r2SCAN predicts that Ge7Si9 (P1) has a V/N of 21.2 Å3/atom.
r2SCAN+U gives Cu9Ti2O6(B2O5)2(BO3)2 (P-1) a V/N of 10.9 Å3/atom. When Cu9Ti2O6(B2O5)2(BO3)2 (P-1) is measured, the volume is 10.87 Å³/atom (diffraction).
r2SCAN predicts that ScO (P6_3/m) has a V/N of 16.4 Å3/atom.
r2SCAN predicts that Ir2MnAl (P4/mmm) has a V/N of 13.7 Å3/atom.
r2SCAN gives Ce2Co15Al2 (R-3m) a V/N of 13.0 Å3/atom.
r2SCAN+U predicts that TlGa2NpBr6 (P2_1/c) has a V/N of 35.2 Å3/atom.
r2SCAN predicts that LiPbNp2O8 (C2/m) has a V/N of 14.9 Å3/atom.
r2SCAN gives ScZrInGa (P4mm) a V/N of 20.3 Å3/atom.
r2SCAN gives CsBeUN3 (P2_1/m) a V/N of 17.4 Å3/atom.
r2SCAN+U predicts that Na2Fe(CO3)(PO4) (P2_1/m) has a V/N of 12.5 Å3/atom.
r2SCAN+rVV10 predicts that La4AuTe2Se (P2/m) has a V/N of 31.5 Å3/atom.
r2SCAN+rVV10 gives Sr8Ag2P (C2/m) a V/N of 44.5 Å3/atom.
r2SCAN predicts that Rb2LiIrH6 (P-3m1) has a V/N of 15.2 Å3/atom.
r2SCAN predicts that BaRuGa3 (Pm-3m) has a V/N of 22.6 Å3/atom.
r2SCAN+rVV10 gives RbMg2TlBi2 (P4mm) a V/N of 33.2 Å3/atom.
r2SCAN predicts that K2PuO4 (I4/mmm) has a V/N of 17.3 Å3/atom.
r2SCAN gives Ti3PS3 (I4_132) a V/N of 17.1 Å3/atom.
r2SCAN+rVV10 predicts that TiVSe4 (P2/m) has a V/N of 21.2 Å3/atom.
r2SCAN predicts that La2CuZn5 (Cmcm) has a V/N of 20.2 Å3/atom.
r2SCAN gives Tl2CaHfO6 (R3) a V/N of 14.0 Å3/atom.
r2SCAN gives Sr2CaAl (P4mm) a V/N of 39.7 Å3/atom.
r2SCAN+rVV10 predicts that RbAgRhCl6 (P312) has a V/N of 28.6 Å3/atom.
r2SCAN+rVV10 gives C10H16BrN3 (Cc) a V/N of 9.7 Å3/atom.
r2SCAN gives Ca3Au2Sn (P4/mmm) a V/N of 24.9 Å3/atom.
r2SCAN gives La2WO4(TeO3)2 (C2/c) a V/N of 14.8 Å3/atom.
r2SCAN gives BaAu6Sb4 (P-6) a V/N of 24.4 Å3/atom.
r2SCAN+rVV10 predicts that C22H27Cl2NSn (C2) has a V/N of 9.9 Å3/atom.
r2SCAN+U+rVV10 predicts that Cs2CoAuI6 (Fmmm) has a V/N of 39.1 Å3/atom.
r2SCAN+rVV10 predicts that Cs2SrH4 (I4/mmm) has a V/N of 25.5 Å3/atom.
r2SCAN+U gives BaV(BO3)2 (R-3) a V/N of 11.8 Å3/atom.
r2SCAN predicts that Ti4AuIn (Cmmm) has a V/N of 17.6 Å3/atom.
r2SCAN gives BaLa2In2 (P4/mbm) a V/N of 34.2 Å3/atom.